When ordered Hf0.5Zr0.5SiN2O (space group P1) is calculated with PBE, the D_calc is 4.743 g/cm^3, the mean NN distance is 1.782 angstrom, the a is 5.383 angstrom, the lattice parameter b is 5.531 angstrom, the unit-cell parameter c is 5.651 angstrom and the mean distance between the zirconium site and the 4 closest atoms is 2.075 angstrom.

We ran PBEsol on CaGa2Li (space group F-43m) and found that its D_calc is 4.112 g/cm^3, its mean NN distance is 2.903 angstrom, its a is 6.703 angstrom and its mean distance between the gallium site and the 8 closest atoms is 2.903 angstrom.

When Se (space group C2/m) (at 4 GPa) is calculated with PBEsol, the D_calc is 6.332 g/cm^3, the mean NN distance is 2.648 angstrom and the shortest Se–X distance (X any atom) is 2.638 angstrom. Experimentally, Se (grey, P3121) at ambient pressure has a density of 4.8 g/cm³ (298 K).

We ran r2SCAN+D3(BJ) on NbScSe2Te2 (space group P-6m2) and found that its D_calc is 5.893 g/cm^3, its mean NN distance is 2.740 angstrom, its a is 3.794 angstrom, its unit-cell parameter c is 12.46 angstrom and its mean distance between the scandium site and the 6 closest atoms is 2.665 angstrom.

When Cd2SeTe (space group R3m) is calculated with PBE, the D_calc is 5.440 g/cm^3, the mean NN distance is 2.730 angstrom, the a is 4.533 angstrom, the unit-cell parameter c is 22.20 angstrom and the mean distance between the cadmium site and the 4 closest atoms is 2.778 angstrom.

When Mg2Hg4S5Se (space group P3m1) is calculated with PBE, the D_calc is 5.736 g/cm^3, the mean NN distance is 2.545 angstrom, the a is 4.216 angstrom, the unit-cell parameter c is 20.50 angstrom and the mean distance between the mercury site and the 4 closest atoms is 2.600 angstrom.

When GeO4Pt3 (space group Cm) is calculated with rev-vdW-DF2, the D_calc is 11.17 g/cm^3, the mean NN distance is 1.984 angstrom, the a is 5.758 angstrom, the lattice parameter b is 5.156 angstrom, the unit-cell parameter c is 7.680 angstrom and the β (conventional cell) is 109.8 degrees.

When TaNiSi4 (space group F222) is calculated with PBE, the D_calc is 6.992 g/cm^3, the mean NN distance is 2.592 angstrom, the a is 4.597 angstrom, the lattice parameter b is 8.088 angstrom, the unit-cell parameter c is 8.994 angstrom and the mean distance between the tantalum site and the 10 closest atoms is 2.658 angstrom.

When CuS (space group Fm-3m) is calculated with PBEsol, the D_calc is 5.714 g/cm^3, the mean NN distance is 2.404 angstrom, the a is 4.808 angstrom and the mean distance between the sulfur site and the 6 closest atoms is 2.404 angstrom. As measured, CuS (covellite, P63/mmc) has a density of 4.8 g/cm³.

When Au2HgSiTe4 (space group I-42m) is calculated with PBEsol, the D_calc is 7.712 g/cm^3, the mean NN distance is 2.638 angstrom, the a is 6.321 angstrom, the unit-cell parameter c is 12.21 angstrom and the mean distance between the gold site and the 4 closest atoms is 2.704 angstrom.

When cubic perovskite SrNbO3 (space group Pm-3m) is calculated with PBE, the D_calc is 5.663 g/cm^3, the mean NN distance is 2.199 angstrom, the a is 4.062 angstrom and the mean distance between the niobium site and the 6 closest atoms is 2.031 angstrom. In the lab, SrNbO3 (Pm-3m) shows a = 4.023 Å (cubic perovskite).

We ran PBE+D3(BJ) on ordered AlTe0.25Se0.25S0.5 (space group P3m1) and found that its D_calc is 3.231 g/cm^3, its mean NN distance is 2.440 angstrom, its a is 3.726 angstrom, its unit-cell parameter c is 32.37 angstrom and its mean distance between the aluminum site and the 4 closest atoms is 2.474 angstrom.

We ran PBE+D3(BJ) on As3SbSe3Te3 (space group Pm) and found that its D_calc is 6.208 g/cm^3, its mean NN distance is 2.718 angstrom, its a is 6.941 angstrom, its lattice parameter b is 3.976 angstrom, its unit-cell parameter c is 9.649 angstrom and its β (conventional cell) is 103.9 degrees.

We ran PBEsol on BeCd3S3Se (space group R3m) and found that its D_calc is 4.736 g/cm^3, its mean NN distance is 2.376 angstrom, its a is 3.980 angstrom, its unit-cell parameter c is 39.98 angstrom and its mean distance between the cadmium site and the 4 closest atoms is 2.527 angstrom.

When O5WZr (space group I4mm) is calculated with PBE, the D_calc is 4.227 g/cm^3, the mean NN distance is 1.884 angstrom, the a is 5.345 angstrom, the unit-cell parameter c is 9.762 angstrom and the mean distance between the zirconium site and the 5 closest atoms is 2.037 angstrom.

When HfO8Ta3 (space group C2/m) is calculated with r2SCAN, the D_calc is 9.822 g/cm^3, the mean NN distance is 2.024 angstrom, the a is 9.833 angstrom, the lattice parameter b is 5.972 angstrom, the unit-cell parameter c is 4.891 angstrom and the β (conventional cell) is 90.61 degrees.

When GeSi7 (space group P-43m) (-0.75% biaxial strain in the (001) plane) is calculated with PBEsol, the D_calc is 2.775 g/cm^3, the mean NN distance is 2.352 angstrom, the smallest first-neighbour distance of germanium is 2.381 angstrom, the distance from Ge to its farthest first-shell neighbor is 2.381 angstrom and the strain component in the direction normal to (001) is 0.600 %.

We ran PBEsol on SeTe2Zn3 (space group I-4m2) and found that its D_calc is 5.633 g/cm^3, its mean NN distance is 2.548 angstrom, its a is 4.208 angstrom, its unit-cell parameter c is 17.66 angstrom and its mean distance between the zinc site and the 4 closest atoms is 2.569 angstrom.

When S4SbScSn (space group I-4m2) is calculated with PBE, the D_calc is 4.111 g/cm^3, the mean NN distance is 2.654 angstrom, the a is 5.502 angstrom, the unit-cell parameter c is 11.04 angstrom and the mean distance between the scandium site and the 6 closest atoms is 2.693 angstrom.

When BiS3Sb (space group C2/m) is calculated with PBE+D3(BJ), the D_calc is 5.896 g/cm^3, the mean NN distance is 2.569 angstrom, the a is 14.22 angstrom, the lattice parameter b is 3.842 angstrom, the unit-cell parameter c is 8.822 angstrom and the β (conventional cell) is 93.61 degrees.

We ran PBE on HgAg3 (space group Pm-3m) and found that its D_calc is 11.49 g/cm^3, its mean NN distance is 2.992 angstrom, its a is 4.231 angstrom and its mean distance between the mercury site and the 12 closest atoms is 2.992 angstrom. As measured, HgAg3 (luanheite) has a density of 12.57 g/cm³ (from X-ray cell).

We ran PBE on B2 AlCo (space group Pm-3m) and found that its D_calc is 6.157 g/cm^3, its mean NN distance is 2.469 angstrom, its a is 2.851 angstrom and its mean distance between the aluminum site and the 8 closest atoms is 2.469 angstrom. Experiment gives AlCo (Pm-3m) a density of 6.14 g/cm³ (B2, from lattice parameters) and a = 2.854 Å (β).

When AsCl2Fe4P (space group P4mm) (spins alternating (100) planes) is calculated with PBE+D3(BJ), the D_calc is 4.934 g/cm^3 and the mean NN distance is 2.247 angstrom.

We ran PBE on LaSc2N3 (space group P-3m1) and found that its D_calc is 5.478 g/cm^3, its mean NN distance is 2.359 angstrom, its a is 3.365 angstrom, its unit-cell parameter c is 8.370 angstrom and its mean distance between the lanthanum site and the 6 closest atoms is 2.541 angstrom.

We ran PBEsol on CoSe (space group P63/mmc) and found that its D_calc is 8.244 g/cm^3, its mean NN distance is 2.412 angstrom, its a is 3.545 angstrom, its unit-cell parameter c is 5.104 angstrom and its mean distance between the cobalt site and the 8 closest atoms is 2.447 angstrom. In the lab, it shows a density of 7.65 g/cm³ (NiAs type) and a = 3.621, c = 5.289 Å (NiAs type).

When Cd4Se3S (space group Pm-3m) (+1% biaxial strain in the (001) plane) is calculated with PBEsol, the D_calc is 6.830 g/cm^3, the mean NN distance is 2.764 angstrom, the smallest first-neighbour distance of cadmium is 2.764 angstrom, the distance from Cd to its farthest first-shell neighbor is 2.811 angstrom and the strain component in the direction normal to (001) is -0.714 %.

We ran PBE on InLiO2 (space group P63/mmc) (at 4 GPa) and found that its D_calc is 4.752 g/cm^3, its mean NN distance is 1.866 angstrom and its shortest In–X distance (X any atom) is 2.203 angstrom.

When zinc-blende OZn is calculated with PBE+D3(BJ), the D_calc is 5.607 g/cm^3, the mean NN distance is 1.985 angstrom, the a is 4.585 angstrom and the shortest Zn–X distance (X any atom) is 1.985 angstrom. As measured, it has a = 4.47 Å (zinc-blende). As measured, OZn (wurtzite, P63mc) has a density of 5.7 g/cm³ (300 K).

We ran PBE on PbMgTa2N4 (space group I-4m2) and found that its D_calc is 11.16 g/cm^3, its mean NN distance is 2.251 angstrom, its a is 4.558 angstrom, its unit-cell parameter c is 9.300 angstrom and its mean distance between the lead site and the 6 closest atoms is 2.335 angstrom.

We ran PBEsol on CuInO8W2 (space group P2) and found that its D_calc is 8.069 g/cm^3, its mean NN distance is 1.902 angstrom, its a is 4.787 angstrom, its lattice parameter b is 5.801 angstrom, its unit-cell parameter c is 4.997 angstrom and its β (conventional cell) is 91.24 degrees.

We ran PBE on ordered GeS0.2Se0.2Te0.6 (space group I4mm) and found that its D_calc is 5.531 g/cm^3, its mean NN distance is 2.675 angstrom, its a is 4.155 angstrom, its unit-cell parameter c is 29.80 angstrom and its mean distance between the germanium site and the 6 closest atoms is 2.964 angstrom.

When Co2CrGa Heusler alloy is calculated with PBEsol, the D_calc is 8.865 g/cm^3, the mean NN distance is 2.443 angstrom, the a is 5.641 angstrom and the mean distance between the chromium site and the 8 closest atoms is 2.443 angstrom. As measured, it has a = 5.765 Å (polycrystal, 295 K, powder X-ray diffraction).